Calculated properties

CrMoB (space group No. 127), superlattice period 1 + 1 | DFT (r2SCAN) | density 8.196 g/cm³ | mean distance to the nearest neighbour 2.138 Å | lattice constant a 5.318 Å | lattice constant c 4.550 Å | mean distance from Mo to its 15 nearest neighbours 2.669 Å | mean distance from Cr to its 15 nearest neighbours 2.615 Å
FrCdAs (space group No. 187) | r2SCAN-L | energy of formation -0.45 eV/atom
CoNi (space group P4/nmm), 4 + 4 superlattice | PBEsol+SOC | net moment 1.10 μB/atom; vs measured: CoNi (alloy, Fm-3m): saturation moment per atom 1.235 μB (magnetic induction)
TaSbRh6 (space group P4/mmm), 2 + 2 superlattice | OFR2 (remark: doubtful: it includes the strain energy of another functional's geometry) | energy of formation -0.43 eV/atom
B2AsP (space group No. 26) | DFT (r2SCAN) | energy of formation -0.28 eV/atom
IrCoSi (space group No. 129) | DFT-PBEsol (remark: doubtful: two programs disagree under PBEsol) | extinction coefficient at 589 nm 2.630
USbAsO6 (space group No. 8), superlattice period 1 + 1 | rVV10 (remark: doubtful) | mean electron mass 7.64 m_e
Ag5Pd5Sn2 (space group Pmmm), 1 + 1 superlattice | DFT (LDA) | volume 15.8 Å³/atom
ZrRh (space group No. 65) | DFT (r2SCAN) | density of states within about 0.4 eV of the Fermi level 0.820 states/eV per atom
AlB2-type TaB2 | r2SCAN+SOC | energy of formation -0.67 eV/atom; vs measured: formation enthalpy -51.7 kcal/mol (298 K)
Ta5VPdAu (space group No. 25), superlattice period 1 + 1 | DFT (r2SCAN) | density 15.35 g/cm³ | mean distance to the nearest neighbour 2.625 Å | lattice constant a 5.162 Å | lattice constant b 5.173 Å | lattice constant c 5.101 Å | mean distance from Au to its 12 nearest neighbours 2.880 Å
Hf2Ti2Fe3Ir (space group P4mm), 2 + 2 superlattice | BEEF-vdW (remark: doubtful: the cells may be in different spin or electronic states, so their differences needn't come from the stated change) | density of states within about 0.4 eV of the Fermi level 0.729 states/eV per atom | spin polarisation near the Fermi level 6.99 % | largest spin moment on one atom 0.627 μB | magnetocrystalline anisotropy (positive for an easy axis) -0.001 meV/atom | magnetocrystalline anisotropy per volume (positive for an easy axis) -0.015 MJ/m³ | orbital moment of the most magnetic element 0.004 μB
Ag2Au2SnGeO4 (space group C2), 1 + 1 superlattice | DFT (r2SCAN) (remark: doubtful) | hole mass (harmonic mean over directions) 0.466 m_e
Fe6AlGa (space group No. 59), superlattice period 2 + 2 | TASK | calculated band gap 0.00 eV
InGa2P2Sb (space group Imm2) | DFT (r2SCAN) | calculated band gap 0.37 eV
LaCuSi (space group No. 194) | TASK | density of states within about 0.4 eV of the Fermi level 0.381 states/eV per atom
HfIr (space group No. 123) | DFT (r2SCAN) | density of states within about 0.4 eV of the Fermi level 0.649 states/eV per atom
Mg2Ga2S5, sheet, bilayer, 180° twist, S on top of S | HSE06+D3 | lattice constant a 3.684 Å | mean distance to the nearest neighbour 2.337 Å | height between the outermost atoms 27.92 Å | spacing of the two layers' centres 15.90 Å
MoWAl10 (space group P321), 2 + 2 superlattice | DFT (r2SCAN) | density 5.030 g/cm³ | mean distance to the nearest neighbour 2.734 Å | lattice constant a 4.871 Å | lattice constant c 17.66 Å | mean distance from W to its 12 nearest neighbours 2.774 Å | mean distance from Mo to its 12 nearest neighbours 2.773 Å
Co2AlGaGe2 (space group No. 14), superlattice period 2 + 2 | PET-OMat-S (machine-learned potential) | energy of formation -0.26 eV/atom
RbHTe (space group P21/m) | DFT (r2SCAN) | volume 35.0 Å³/atom
Rh8CuNi (space group No. 129), superlattice period 2 + 2 | DFT-PBEsol | energy of formation 0.04 eV/atom
Mo3Mg (space group No. 223) | OFR2 | density of states within about 0.4 eV of the Fermi level 0.834 states/eV per atom
TaMoRu2Si2 (space group No. 25), superlattice period 2 + 2 | DFT-PBEsol | volume 14.1 Å³/atom
Nb2Mo4Co3Ru3 (space group Pmm2), 1 + 1 superlattice | MACE-MPA-0 (machine-learned potential) | volume 14.5 Å³/atom
HfTiCr4 (space group F-43m), 1 + 1 superlattice | DFT (r2SCAN) | density 8.621 g/cm³ | mean distance to the nearest neighbour 2.593 Å | lattice constant a 6.943 Å | mean distance from Ti to its 16 nearest neighbours 2.910 Å | mean distance from Hf to its 16 nearest neighbours 2.911 Å
Ti3Pb (space group No. 223) | DFT-PBEsol | energy of formation -0.13 eV/atom
TaNbCo6 (space group No. 123), superlattice period 2 + 2 | DFT (r2SCAN) | volume 11.7 Å³/atom
ZrTiSe2S2 (space group No. 8), superlattice period 1 + 1 | AM05 | density of states within about 0.4 eV of the Fermi level 0.217 states/eV per atom
Ti4WRu3 (space group No. 123) | DFT (r2SCAN) | energy of formation -0.62 eV/atom
Sc4RuCu2Ga (space group No. 166) | DFT-PBEsol | density of states within about 0.4 eV of the Fermi level 0.601 states/eV per atom
NbGeO4 (space group No. 65), superlattice period 1 + 1 | MACE-MPA-0 (machine-learned potential) | volume 11.1 Å³/atom